Computed values

crystal  symmetry  case  method  remark  result
Cs7SiAs7S15  P1  -  r2SCAN+rVV10  -  density ρ 3.51 g/cm^3; atomization energy per atom 3.39 eV atom⁻¹
Y₂GaIrW₂O₁₂  Pc, no. 7  -  r²SCAN  -  shear modulus of elasticity 86 GPa; elastic modulus 223 GPa
Ba₆Mg₁₉Al₄ intermetallic  Immm, no. 71  -  r²SCAN  -  calculated band gap 0.00 eV
thorium oxide Th₄O₇  Fd3̄m, no. 227  -  r2SCAN+rVV10  -  net spin moment 0.00 μ_B/atom
CaPbMgTeO₆  P2₁, no. 4  -  a hybrid's calculation of manganese's light (HSE06 ΔSCF on r2SCAN+U's structure, scaled to measurement)  -  emission energy Eem of Mn²⁺ 1.98 eV
Y4Ag3F18  I-43m  -  HSE  -  calculated band gap 2.42 eV
cesium magnesium telluride Cs₂Mg₂₄Te₂₅  I4̄m2, no. 119  -  r2SCAN+rVV10  -  density ρ 3.87 g/cm^3; energy above the convex hull of competing phases 28 meV atom⁻¹; atomization energy per atom 3.15 eV atom⁻¹
scandium sulfide ScS  P6₃/mmc, no. 194  (101̄0)-oriented surface  PET-MAD, on structures that it relaxed and DFT didn't  on (10−10), next to Sc  MLIP energy of adjacent coadsorbed NH₃ fragments (MLIP-relaxed structures) -3.26 eV
mercury titanium oxide HgTiO₃  R3̄, no. 148  -  r²SCAN  -  atomic volume 12.4 Å³/atom
NaAgBeSiS₄  Pc, no. 7  phosphorus dopant on a sulfur site  the study of a defect (r2SCAN, against HSE06's band edges)  -  defect formation energy E_f (EF at midgap, most favorable chemical potentials) 1.63 eV
tapiolite-(Mn) (MnTa₂O₆)  -  (100)-oriented surface  r²SCAN  -  surface energy σ 1.16 J/m2
CaCdO2  Fd-3m  -  r2SCAN+rVV10  -  atomic volume 13.2 Å³/atom